Simulation summary

formula & symmetry & case & experimental value & theory & remark & result \\
\hline
tetragonal Ca4As2S & I-42d & - & - & r2SCAN meta-GGA & - & E_f -1.67 eV/atom \\
α-MnMoO4 & - & - & - & r²SCAN+U and HSE06 & - & maximum polar LO phonon wavenumber 992 1/cm \\
monoclinic Ag2Ga2GeO6 & C2/m & - & - & r²SCAN + SOC & - & relaxation-time-normalized electrical conductivity of the undoped crystal along its most conductive axis at 900 K 0.0016 ×10¹⁸ per Ω m s; σ2/τ (undoped, 900 K) 0.0012 ×10¹⁸ per Ω m s; σ3/τ (undoped, 900 K) 0.0012 ×10¹⁸ per Ω m s \\
orthorhombic barium phosphide (Ba5P9) & Fdd2 & - & volume = 27.18 Å³/atom (diffraction) & r²SCAN+rVV10 & - & mean atomic volume 27.2 A^3/atom \\
hexagonal rubidium manganese bromide (RbMnBr3) & P63cm & - & - & r²SCAN+U+rVV10 and HSE06 & - & maximum polar LO phonon wavenumber 218 1/cm \\
Li2NiO2 & Immm & - & volume = 9.39 Å³/atom (diffraction) & r²SCAN+U & - & mean atomic volume 9.2 A^3/atom \\
rhombohedral Rb2Hf3OF12 & R-3m & for T = 600 K & - & r2SCAN meta-GGA & - & median heat-carrier MFP 5.4 nm; median velocity of the phonons responsible for heat conduction 2.0 km/s; median phonon lifetime (heat-carrying modes) 2.6 ps \\
orthorhombic lithium aluminum boride (LiAlB14) & Imma & holes & - & r²SCAN + SOC & - & peak thermoelectric power factor per relaxation time at 300 K for a thermopower magnitude of 100 μV/K or more 11 ×10¹⁰ W/(m K² s) \\
anti-K2NiF4-type Ba4As2O & - & electrons & - & HSE06 + SOC & - & Seebeck coefficient α for a doping density of 1e+18/cm³ at 600 K -439 uV/K; Seebeck coefficient α for a doping density of 1e+19/cm³ at 600 K -246 uV/K; Seebeck coefficient α for a doping density of 1e+20/cm³ at 600 K -90 uV/K \\
tetragonal CaPdBN & P4/nmm & - & - & r²SCAN + SOC & The undoped crystal's own electrons and holes change the coefficient by 10 μV/K or more up to 10²⁰ per cm³ at 300 K, up to 10²¹ at 600 K and up to 10²¹ at 900 K, and the second set's often at heavier doping and lower temperature too. Those values, of which some even have their sign reversed, hang on the overlap, and on giving electrons and holes the same relaxation time. r2SCAN can close a real gap. HSE06 gives these bands no gap & intrinsic carrier concentration at 300 K 2.3e+20 cm^-3; intrinsic carrier concentration at 600 K 3.2e+20 cm^-3; intrinsic carrier concentration at 900 K 4.5e+20 cm^-3 \\
rhombohedral ZnInPS & R3m & - & - & r²SCAN + SOC & - & thermopower of the undoped material at 600 K assuming DOS-proportional scattering -1003 uV/K; thermopower of the undoped material at 900 K assuming DOS-proportional scattering -676 uV/K \\
monoclinic tantalum sulfide (TaS4) & C2/c & - & - & r²SCAN+rVV10 and r²SCAN & - & electron Fröhlich parameter αe 0.153; polaron binding energy for electrons 4.5 meV; polaron mass for electrons 0.61 m₀; averaged LO-phonon energy ELO 29 meV \\